Calculated properties

When HfPo (P63/mmc) is measured, the volume is 23.95 Å³/atom (diffraction). When HfPo (space group P6₃/mmc, no. 194) is calculated with GGA-PBEsol, the volume is 25.0 Å³/atom.